We ran DFT-LDA on rhombohedral Zr6CN3 in R3 (+2.25% uniaxial strain along [0001], other dimensions held) and found that its DOS within ~0.2 eV of E_F is 0.603 states/eV per atom, its energy relative to the unstrained structure is 8.260 meV per atom and its longitudinal stress in uniaxial tension (+) or compression (−) is 8.194 GPa.
We ran GGA-PBE on η-carbide W4Co2C and found that its largest single-site spin moment (m_max) is 0.000 Bohr magnetons.
We ran DFT-LDA on ScN in Fm-3m (on the lattice of TiN) and found that its DOS within ~0.2 eV of E_F is 0.046 states/eV per atom.
Measurements on unstrained LaAlO3 (R-3c) find a band gap of 5.6 eV (single crystal, optical measurement). We ran LAK on rhombohedral LaAlO3 in R-3c (+0.8% uniaxial strain along [1-100]) and found that its theoretical lowest direct band-gap energy E_dir is 4.435 eV.
We ran GGA-PBEsol on monoclinic BaSrTi2O6 in Pm (+0.8% biaxial strain in the (100) plane) and found that its V/N is 12.4 Å³ per atom.
When SnSiO4 in P-6m2 is calculated with HSE, the theoretical band gap E_g is 4.42 eV.
We ran GGA-PBE on ScIn2GaO6 in R3 and found that its ΔE_f is -2.08 eV/atom.
We ran Stillinger-Weber (force field) on orthorhombic Cd3SeTe2 in Imm2 (at 8 GPa) and found that its V/N is 27.5 Å³ per atom.
Experimentally, La2CuO4 (Cmce) has a volume of 13.58 Å³/atom (diffraction). When T′-La2CuO4 in I4/mmm is calculated with GGA-PBEsol, the V/N is 14.0 Å³ per atom.
When orthorhombic Fe2Co3Ni3 in Fmmm is calculated with PET-OMat-S (machine-learned potential), the isotropic shear modulus μ (Hill approximation) is 89.46 GPa and the Young's modulus (Voigt–Reuss–Hill average) is 230.8 GPa.
When antifluorite Li2Te (-4.5% uniaxial strain along [001], other dimensions held) is calculated with GGA-PBEsol, the mean nearest-neighbor separation is 2.751 Å, the shortest center-to-vertex distance in the Li coordination polyhedron is 2.751 Å and the longest center-to-vertex distance in the Li coordination polyhedron is 2.751 Å.
When orthorhombic HfTi2Si3 in Cmmm is calculated with r²SCAN, the V/N is 15.5 Å³ per atom.
When cubic CsPbBr3 in Pm-3m is calculated with GGA-PBEsol, the theoretical lowest direct band-gap energy E_dir is 1.683 eV.
When a two-dimensional crystal of CdCl2 is calculated with GGA-PBEsol, the valence band maximum below the vacuum level is 7.93 eV.
We ran LAK on tetragonal HfTiV4H8 in I-4 (at 16 GPa) and found that its DOS within ~0.4 eV of E_F is 0.411 states/eV per atom.
We ran GGA-PBEsol on trigonal In3Al5N8 in P3m1 (+1.5% uniaxial strain along [0001]) and found that its V/N is 12.4 Å³ per atom.